Simulation summary

WScBaNaO₆ (space group F4̄3m, #216)
functional: MS1
ΔHf: -2.80 eV/atom

K₃Rb₃OTe₂ (space group Fmm2, #42)
functional: WC
remark: doubtful: it includes the strain energy of another functional's geometry
ΔHf: -1.02 eV/atom

LaBa₃ (space group Fm3̄m, #225)
functional: AM05
ΔHf: 0.17 eV/atom

PtNb₅ (space group Cmmm, #65)
functional: GGA-PBEsol
ΔHf: -0.25 eV/atom

TaV3In2C2 (space group P3m1)
functional: GGA-PBEsol
ΔHf: -0.44 eV/atom

MgZn3Se2STe (space group Cm)
functional: SCAN
remark: doubtful: it includes the strain energy of another functional's geometry
ΔHf: -0.86 eV/atom

TlHg₂LiS₄ (space group I4̄2m, #121)
functional: optB88-vdW
ΔHf: -0.50 eV/atom

NbTa₂CN₂ (space group Imm2, #44)
functional: LDA
remark: doubtful: it includes the strain energy of another functional's geometry
ΔHf: -1.13 eV/atom

Al₅RhIr₄ (space group P4/m, #83)
functional: PET-OMAD-S (machine-learned potential)
ΔHf: -0.96 eV/atom

Sn₃HfO₈ (space group P2/m, #10)
functional: r²SCAN+D3(BJ)
ΔHf: -2.39 eV/atom

AlInNa₂SeS₃ (space group P1, #1)
functional: GGA-PBEsol
ΔHf: -1.01 eV/atom

LiC (space group Immm, #71)
functional: MS1
ΔHf: -0.09 eV/atom
expt.: formation enthalpy -0.154 eV/atom (orthorhombic, 298.15 K)

Cu₂TlCsBr₃Cl (space group P1, #1)
functional: LDA
remark: doubtful: it includes the strain energy of another functional's geometry
ΔHf: -0.93 eV/atom

Y₆AsPSe₄ (space group C2/m, #12)
functional: GGA-PBEsol
ΔHf: -1.83 eV/atom

ZrTa₂CN₂ (space group P3m1, #156)
functional: BLYP
remark: doubtful: it includes the strain energy of another functional's geometry
ΔHf: -0.96 eV/atom

MgBePH (space group P3m1)
functional: GGA-PBEsol
ΔHf: -0.35 eV/atom

SnTi₂Se₆ (space group P3̄m1, #164)
functional: HSE06+D3(BJ)
ΔHf: -0.97 eV/atom

Sn₃NbS₇Se (space group P3m1, #156)
functional: r²SCAN+rVV10
ΔHf: -0.71 eV/atom

zinc tungstate (space group C2/c, #15)
functional: LDA
remark: doubtful: it includes the strain energy of another functional's geometry
ΔHf: -2.15 eV/atom
expt.: ZnWO4 (P2/c): formation enthalpy -1231 kJ/mol (298 K, Kubaschewski's thermochemical tables)

CdCa₃F₄Cl₄ (space group Pm, #6)
functional: r²SCAN+D3(BJ)
ΔHf: -3.12 eV/atom

Mg₂NaRbP₂ (space group P4mm, #99)
functional: MS1
ΔHf: -0.68 eV/atom

Zn₃Mg₂Se₅ (space group I4/mmm, #139)
functional: MACE-MPA-0 (machine-learned potential)
ΔHf: -0.75 eV/atom

In₂Ag₃NiAu₂ (space group C222, #21)
functional: r²SCAN
ΔHf: -0.06 eV/atom

In₂SrS₂Se₂ (space group Cccm, #66)
functional: r²SCAN
ΔHf: -1.25 eV/atom